Computed values

* orthorhombic K₂RhO₂ (space group No. 71): HSE computed smallest direct gap 2.08 eV, mass density 4.26 g cm⁻³
* tetragonal CsBrF₂ (space group No. 123): r²SCAN computed smallest direct gap 3.03 eV
* TlVCl3 (space group P63/mmc): HSE computed smallest direct gap 3.50 eV
* monoclinic niobium tetrabromide (space group No. 12): HSE computed smallest direct gap 1.82 eV
* rhombohedral Ba₂OSe (space group No. 166): HSE computed smallest direct gap 2.89 eV
* cubic K₂NaTlF₆ (space group No. 225): HSE computed smallest direct gap 5.72 eV, mass density 4.14 g cm⁻³, formation energy with respect to competing phases 21 meV atom⁻¹
* hexagonal Cs₂TiGe₃O₉ (space group No. 176): r2SCANh computed smallest direct gap 4.69 eV, mass density 4.81 g cm⁻³, formation energy with respect to competing phases -22 meV atom⁻¹
* monoclinic PrCuSe₂ (space group No. 14): r2SCANh (remark: 4f levels left out) computed smallest direct gap 1.66 eV
* cubic ScAlF₆ (space group No. 225): PBE0 computed smallest direct gap 10.00 eV, mass density 2.78 g cm⁻³, formation energy with respect to competing phases -7 meV atom⁻¹
* tetragonal SrBi₃O₄Cl₃ (space group No. 107): HSE06+D3 computed smallest direct gap 2.31 eV, mass density 7.35 g cm⁻³, formation energy with respect to competing phases 22 meV atom⁻¹
* hexagonal CsGdS₂ (space group No. 194): GGA-PBE computed smallest direct gap 2.00 eV
* KBaRuH7 (space group P-421m): GGA-PBEsol computed smallest direct gap 2.47 eV
* rhombohedral thallium(I) iodate (space group No. 160): GGA-PBE computed smallest direct gap 2.72 eV
* trigonal BaMgAsH (space group No. 156): HSE computed smallest direct gap 2.92 eV
* hexagonal CrBSe₃ (space group No. 176): GGA-PBE computed smallest direct gap 0.78 eV
* rhombohedral LiMgCl₃ (space group No. 148): r2SCAN0 computed smallest direct gap 8.38 eV, mass density 2.29 g cm⁻³, formation energy with respect to competing phases 14 meV atom⁻¹
* hexagonal cesium strontium iodide (space group No. 194): r2SCAN+rVV10 computed smallest direct gap 4.12 eV
* trigonal aluminum arsenite (space group No. 162): HSE computed smallest direct gap 5.94 eV
* elpasolite K2LiGaF6 (space group Fm-3m): GGA-PBE computed smallest direct gap 6.16 eV
* tetragonal MnFeVO₆ (space group No. 113): r2SCAN+U computed smallest direct gap 0.71 eV
* cubic potassium tantalate (space group No. 221): r²SCAN computed smallest direct gap 3.27 eV [lab value: smallest direct gap 4.15 eV (295 K, spectroscopic ellipsometry)]
* Cs2NaI (space group Fm-3m): HSE computed smallest direct gap 1.15 eV
* orthorhombic zirconium trichloride (space group No. 59): HSE computed smallest direct gap 1.23 eV
* rhombohedral CsHoS₂ (space group No. 166): HSE (remark: 4f levels left out) computed smallest direct gap 3.58 eV